## Y2Lu3Ge3 in P63/mcm
a learned potential, on a structure that the potential relaxed and DFT didn't results
V_MLIP (MLIP-relaxed geometry, not DFT-relaxed): 23.55 Å³/atom
energy of formation ΔEf from a machine-learned interatomic potential at the geometry optimized with that potential rather than DFT: -0.870 eV atom⁻¹
MLIP energy above competing phases (MLIP-relaxed structure, no DFT relaxation): 17 meV per atom

## GaNiGe in Pbam
a learned potential, on a structure that the potential relaxed and DFT didn't results
V_MLIP (MLIP-relaxed geometry, not DFT-relaxed): 15.37 Å³/atom
energy of formation ΔEf from a machine-learned interatomic potential at the geometry optimized with that potential rather than DFT: -0.134 eV atom⁻¹
MLIP energy above competing phases (MLIP-relaxed structure, no DFT relaxation): 201 meV per atom

## RhScNaH6 in F-43m
a learned potential, on a structure that the potential relaxed and DFT didn't results
V_MLIP (MLIP-relaxed geometry, not DFT-relaxed): 8.42 Å³/atom
energy of formation ΔEf from a machine-learned interatomic potential at the geometry optimized with that potential rather than DFT: -0.360 eV atom⁻¹
MLIP energy above competing phases (MLIP-relaxed structure, no DFT relaxation): 71 meV per atom

## Be4K3P5O18 in P2/c
a learned potential, on a structure that the potential relaxed and DFT didn't results
V_MLIP (MLIP-relaxed geometry, not DFT-relaxed): 14.27 Å³/atom
energy of formation ΔEf from a machine-learned interatomic potential at the geometry optimized with that potential rather than DFT: -2.744 eV atom⁻¹
MLIP energy above competing phases (MLIP-relaxed structure, no DFT relaxation): 51 meV per atom

## PbBa2Te2F5 in P4mm
a learned potential, on a structure that the potential relaxed and DFT didn't results
V_MLIP (MLIP-relaxed geometry, not DFT-relaxed): 21.87 Å³/atom
energy of formation ΔEf from a machine-learned interatomic potential at the geometry optimized with that potential rather than DFT: -2.669 eV atom⁻¹
MLIP energy above competing phases (MLIP-relaxed structure, no DFT relaxation): 237 meV per atom

## MoMgCs4N4 in I222
a learned potential, on a structure that the potential relaxed and DFT didn't results
V_MLIP (MLIP-relaxed geometry, not DFT-relaxed): 24.32 Å³/atom
energy of formation ΔEf from a machine-learned interatomic potential at the geometry optimized with that potential rather than DFT: -0.314 eV atom⁻¹
MLIP energy above competing phases (MLIP-relaxed structure, no DFT relaxation): 93 meV per atom

## B2O3 in P1
a learned potential, on a structure that the potential relaxed and DFT didn't results
V_MLIP (MLIP-relaxed geometry, not DFT-relaxed): 12.94 Å³/atom
energy of formation ΔEf from a machine-learned interatomic potential at the geometry optimized with that potential rather than DFT: -2.641 eV atom⁻¹
MLIP energy above competing phases (MLIP-relaxed structure, no DFT relaxation): 46 meV per atom
lab value: B2O3 (P3121): volume 9.05 Å³/atom (diffraction); B2O3 (phase not stated): formation enthalpy -1272.8 kJ/mol (298 K)

## Li2Pt2CuZn in P-6m2
a learned potential, on a structure that the potential relaxed and DFT didn't results
V_MLIP (MLIP-relaxed geometry, not DFT-relaxed): 12.83 Å³/atom
energy of formation ΔEf from a machine-learned interatomic potential at the geometry optimized with that potential rather than DFT: -0.410 eV atom⁻¹
MLIP energy above competing phases (MLIP-relaxed structure, no DFT relaxation): 48 meV per atom

## ZrY3H12 in Fm-3
a learned potential, on a structure that the potential relaxed and DFT didn't results
V_MLIP (MLIP-relaxed geometry, not DFT-relaxed): 8.04 Å³/atom
energy of formation ΔEf from a machine-learned interatomic potential at the geometry optimized with that potential rather than DFT: -0.535 eV atom⁻¹
MLIP energy above competing phases (MLIP-relaxed structure, no DFT relaxation): 92 meV per atom

## TbNi2Si6 in Cmcm
a learned potential, on a structure that the potential relaxed and DFT didn't results
V_MLIP (MLIP-relaxed geometry, not DFT-relaxed): 15.19 Å³/atom
energy of formation ΔEf from a machine-learned interatomic potential at the geometry optimized with that potential rather than DFT: -0.398 eV atom⁻¹
MLIP energy above competing phases (MLIP-relaxed structure, no DFT relaxation): 93 meV per atom

## K2H4Te2O7 in P21
a learned potential, on a structure that the potential relaxed and DFT didn't results
V_MLIP (MLIP-relaxed geometry, not DFT-relaxed): 14.76 Å³/atom
energy of formation ΔEf from a machine-learned interatomic potential at the geometry optimized with that potential rather than DFT: -1.330 eV atom⁻¹
MLIP energy above competing phases (MLIP-relaxed structure, no DFT relaxation): 47 meV per atom

## Ag12O5 in P-42m
a learned potential, on a structure that the potential relaxed and DFT didn't results
V_MLIP (MLIP-relaxed geometry, not DFT-relaxed): 17.20 Å³/atom
energy of formation ΔEf from a machine-learned interatomic potential at the geometry optimized with that potential rather than DFT: -0.046 eV atom⁻¹
MLIP energy above competing phases (MLIP-relaxed structure, no DFT relaxation): 27 meV per atom

## NiNaGe2 in Cmcm
a learned potential, on a structure that the potential relaxed and DFT didn't results
V_MLIP (MLIP-relaxed geometry, not DFT-relaxed): 17.91 Å³/atom
energy of formation ΔEf from a machine-learned interatomic potential at the geometry optimized with that potential rather than DFT: -0.111 eV atom⁻¹
MLIP energy above competing phases (MLIP-relaxed structure, no DFT relaxation): 132 meV per atom

## Cu3Y2 in I4/mmm
a learned potential, on a structure that the potential relaxed and DFT didn't results
V_MLIP (MLIP-relaxed geometry, not DFT-relaxed): 18.72 Å³/atom
energy of formation ΔEf from a machine-learned interatomic potential at the geometry optimized with that potential rather than DFT: -0.181 eV atom⁻¹
MLIP energy above competing phases (MLIP-relaxed structure, no DFT relaxation): 64 meV per atom

## Ti4Y2O11 in C2
a learned potential, on a structure that the potential relaxed and DFT didn't results
V_MLIP (MLIP-relaxed geometry, not DFT-relaxed): 11.22 Å³/atom
energy of formation ΔEf from a machine-learned interatomic potential at the geometry optimized with that potential rather than DFT: -3.447 eV atom⁻¹
MLIP energy above competing phases (MLIP-relaxed structure, no DFT relaxation): 89 meV per atom

## PbBa2Sb2 in Immm
a learned potential, on a structure that the potential relaxed and DFT didn't results
V_MLIP (MLIP-relaxed geometry, not DFT-relaxed): 35.71 Å³/atom
energy of formation ΔEf from a machine-learned interatomic potential at the geometry optimized with that potential rather than DFT: -0.917 eV atom⁻¹
MLIP energy above competing phases (MLIP-relaxed structure, no DFT relaxation): 25 meV per atom

## Li9Pt4Bi3 in P-43m
a learned potential, on a structure that the potential relaxed and DFT didn't results
V_MLIP (MLIP-relaxed geometry, not DFT-relaxed): 15.93 Å³/atom
energy of formation ΔEf from a machine-learned interatomic potential at the geometry optimized with that potential rather than DFT: -0.449 eV atom⁻¹
MLIP energy above competing phases (MLIP-relaxed structure, no DFT relaxation): 99 meV per atom

## Y2TlTe6 in I4/mmm
a learned potential, on a structure that the potential relaxed and DFT didn't results
V_MLIP (MLIP-relaxed geometry, not DFT-relaxed): 30.57 Å³/atom
energy of formation ΔEf from a machine-learned interatomic potential at the geometry optimized with that potential rather than DFT: -0.966 eV atom⁻¹
MLIP energy above competing phases (MLIP-relaxed structure, no DFT relaxation): 57 meV per atom

## BePt2Li in P-6m2
a learned potential, on a structure that the potential relaxed and DFT didn't results
V_MLIP (MLIP-relaxed geometry, not DFT-relaxed): 12.72 Å³/atom
energy of formation ΔEf from a machine-learned interatomic potential at the geometry optimized with that potential rather than DFT: -0.526 eV atom⁻¹
MLIP energy above competing phases (MLIP-relaxed structure, no DFT relaxation): 152 meV per atom

## RuTc4Si3 in I4/mcm
a learned potential, on a structure that the potential relaxed and DFT didn't results
V_MLIP (MLIP-relaxed geometry, not DFT-relaxed): 13.19 Å³/atom
energy of formation ΔEf from a machine-learned interatomic potential at the geometry optimized with that potential rather than DFT: -0.365 eV atom⁻¹
MLIP energy above competing phases (MLIP-relaxed structure, no DFT relaxation): 109 meV per atom

## Ba3Pb5Sb4 in P4/mmm
a learned potential, on a structure that the potential relaxed and DFT didn't results
V_MLIP (MLIP-relaxed geometry, not DFT-relaxed): 31.04 Å³/atom
energy of formation ΔEf from a machine-learned interatomic potential at the geometry optimized with that potential rather than DFT: -0.500 eV atom⁻¹
MLIP energy above competing phases (MLIP-relaxed structure, no DFT relaxation): 114 meV per atom

## Li2Si6O13 in Cc
a learned potential, on a structure that the potential relaxed and DFT didn't results
V_MLIP (MLIP-relaxed geometry, not DFT-relaxed): 13.60 Å³/atom
energy of formation ΔEf from a machine-learned interatomic potential at the geometry optimized with that potential rather than DFT: -3.075 eV atom⁻¹
MLIP energy above competing phases (MLIP-relaxed structure, no DFT relaxation): 26 meV per atom

## SnF2 in Pna21
a learned potential, on a structure that the potential relaxed and DFT didn't results
V_MLIP (MLIP-relaxed geometry, not DFT-relaxed): 16.79 Å³/atom
energy of formation ΔEf from a machine-learned interatomic potential at the geometry optimized with that potential rather than DFT: -2.360 eV atom⁻¹
MLIP energy above competing phases (MLIP-relaxed structure, no DFT relaxation): 7 meV per atom
lab value: SnF2 (C2/c): formation enthalpy -648.5 kJ/mol (298.15 K); SnF2 (P212121): volume 18.11 Å³/atom (diffraction)

## Re4B in R3c
a learned potential, on a structure that the potential relaxed and DFT didn't results
V_MLIP (MLIP-relaxed geometry, not DFT-relaxed): 13.49 Å³/atom
energy of formation ΔEf from a machine-learned interatomic potential at the geometry optimized with that potential rather than DFT: 0.210 eV atom⁻¹
MLIP energy above competing phases (MLIP-relaxed structure, no DFT relaxation): 360 meV per atom

## Al2Be2Pt3Si2 in I-4m2
a learned potential, on a structure that the potential relaxed and DFT didn't results
V_MLIP (MLIP-relaxed geometry, not DFT-relaxed): 15.00 Å³/atom
energy of formation ΔEf from a machine-learned interatomic potential at the geometry optimized with that potential rather than DFT: -0.587 eV atom⁻¹
MLIP energy above competing phases (MLIP-relaxed structure, no DFT relaxation): 119 meV per atom

## CuTiLiP2 in P3m1
a learned potential, on a structure that the potential relaxed and DFT didn't results
V_MLIP (MLIP-relaxed geometry, not DFT-relaxed): 14.46 Å³/atom
energy of formation ΔEf from a machine-learned interatomic potential at the geometry optimized with that potential rather than DFT: -0.679 eV atom⁻¹
MLIP energy above competing phases (MLIP-relaxed structure, no DFT relaxation): 82 meV per atom

## GaPtGe in F-43m
a learned potential, on a structure that the potential relaxed and DFT didn't results
V_MLIP (MLIP-relaxed geometry, not DFT-relaxed): 17.38 Å³/atom
energy of formation ΔEf from a machine-learned interatomic potential at the geometry optimized with that potential rather than DFT: -0.486 eV atom⁻¹
MLIP energy above competing phases (MLIP-relaxed structure, no DFT relaxation): -9 meV per atom

## BAsO4 in I-43d
a learned potential, on a structure that the potential relaxed and DFT didn't results
V_MLIP (MLIP-relaxed geometry, not DFT-relaxed): 12.02 Å³/atom
energy of formation ΔEf from a machine-learned interatomic potential at the geometry optimized with that potential rather than DFT: -1.889 eV atom⁻¹
MLIP energy above competing phases (MLIP-relaxed structure, no DFT relaxation): 82 meV per atom
lab value: BAsO4 (P3121): volume 10.25 Å³/atom (diffraction)

## Ga3Mg5 in Pbam
a learned potential, on a structure that the potential relaxed and DFT didn't results
V_MLIP (MLIP-relaxed geometry, not DFT-relaxed): 19.73 Å³/atom
energy of formation ΔEf from a machine-learned interatomic potential at the geometry optimized with that potential rather than DFT: -0.100 eV atom⁻¹
MLIP energy above competing phases (MLIP-relaxed structure, no DFT relaxation): 36 meV per atom

## MgAl4S7 in P63
a learned potential, on a structure that the potential relaxed and DFT didn't results
V_MLIP (MLIP-relaxed geometry, not DFT-relaxed): 20.56 Å³/atom
energy of formation ΔEf from a machine-learned interatomic potential at the geometry optimized with that potential rather than DFT: -1.180 eV atom⁻¹
MLIP energy above competing phases (MLIP-relaxed structure, no DFT relaxation): 230 meV per atom

## Hf2Mo3Zn in R-3m
a learned potential, on a structure that the potential relaxed and DFT didn't results
V_MLIP (MLIP-relaxed geometry, not DFT-relaxed): 17.34 Å³/atom
energy of formation ΔEf from a machine-learned interatomic potential at the geometry optimized with that potential rather than DFT: -0.102 eV atom⁻¹
MLIP energy above competing phases (MLIP-relaxed structure, no DFT relaxation): 69 meV per atom

## Pb3CO5 in Pnma
a learned potential, on a structure that the potential relaxed and DFT didn't results
V_MLIP (MLIP-relaxed geometry, not DFT-relaxed): 15.63 Å³/atom
energy of formation ΔEf from a machine-learned interatomic potential at the geometry optimized with that potential rather than DFT: -1.329 eV atom⁻¹
MLIP energy above competing phases (MLIP-relaxed structure, no DFT relaxation): 8 meV per atom